First-principles data

formula	symmetry	experiment	functional	MLIP-relaxed volume [Å³ per atom]	formation energy from a machine learning potential at its own optimized geometries [eV atom⁻¹]	MLIP energy above competing phases (MLIP-relaxed structures) [meV/atom]
ZrSi2N4	I-42d	-	the learned potential PET-MAD, at its own relaxed structure and not DFT's	10.50	-1.308	147
Ni2YF7	Imma	-	the learned potential PET-OMATPES, at its own relaxed structure and not DFT's	12.77	-3.037	114
Zr3N4	Pmmm	Zr3N4 (I-43d): volume 10.94 Å³/atom (diffraction)	the learned potential PET-MAD, at its own relaxed structure and not DFT's	13.39	-1.686	138
Zn3As2	P42/nmc	Zn3As2 (I41/acd): formation enthalpy -136.4 kJ/mol, or -0.2827 eV/atom (emf of a molten-salt cell); Zn3As2 (Pn-3m): volume 19.61 Å³/atom (diffraction)	the learned potential PET-MAD, at its own relaxed structure and not DFT's	20.07	-0.221	9
CoTaB2	Pnma	-	the learned potential PET-OMATPES, at its own relaxed structure and not DFT's	9.40	-0.622	17
Al2W2O9	Cmc21	-	the learned potential PET-MAD, at its own relaxed structure and not DFT's	13.33	-2.630	62
VSc2CoN4	P21/m	-	the learned potential PET-OMATPES, at its own relaxed structure and not DFT's	9.89	-1.243	168
Pt3P4	P21/c	-	the learned potential PET-MAD, at its own relaxed structure and not DFT's	16.66	-0.265	438
WCo3N5	P3	-	the learned potential PET-OMat, at its own relaxed structure and not DFT's	18.31	0.020	136
VTaGe4	P4/mmm	-	the learned potential PET-OMATPES, at its own relaxed structure and not DFT's	15.39	-0.082	161
Cr2SiOSe4	P-1	-	the learned potential PET-OMATPES, at its own relaxed structure and not DFT's	18.84	-0.980	259
CrP2	Pnnm	-	the learned potential PET-OMATPES, at its own relaxed structure and not DFT's	14.90	-0.421	44
ScIn2O2	P-3m1	-	the learned potential PET-MAD, at its own relaxed structure and not DFT's	17.37	-2.177	71
AuP2	C2/c	-	the learned potential PET-MAD, at its own relaxed structure and not DFT's	18.44	-0.152	-16
MgSi	P21/m	-	the learned potential PET-MAD, at its own relaxed structure and not DFT's	18.61	-0.040	116
NbGaO2	R-3m	-	the learned potential PET-MAD, at its own relaxed structure and not DFT's	13.17	-1.786	313
Al2C	R-3m	-	the learned potential PET-MAD, at its own relaxed structure and not DFT's	13.47	-0.041	118
Sr3RuSb3	P-1	-	the learned potential PET-MAD, at its own relaxed structure and not DFT's	31.89	-0.916	93
Ga2TaGe2	Pmma	-	the learned potential PET-MAD, at its own relaxed structure and not DFT's	18.39	-0.028	152
Nb4In9Si	Cmme	-	the learned potential PET-MAD, at its own relaxed structure and not DFT's	22.79	-0.111	118
CoInP	Cmc21	-	the learned potential PET-OMATPES, at its own relaxed structure and not DFT's	16.47	-0.270	102
SnTeO4	P21/c	-	the learned potential PET-MAD, at its own relaxed structure and not DFT's	15.46	-1.332	115
CaSnS2	Pm	-	the learned potential PET-MAD, at its own relaxed structure and not DFT's	24.28	-1.415	55
U2Pt3Si	P63/mmc	-	the learned potential PET-OMATPES, at its own relaxed structure and not DFT's	18.18	-0.878	84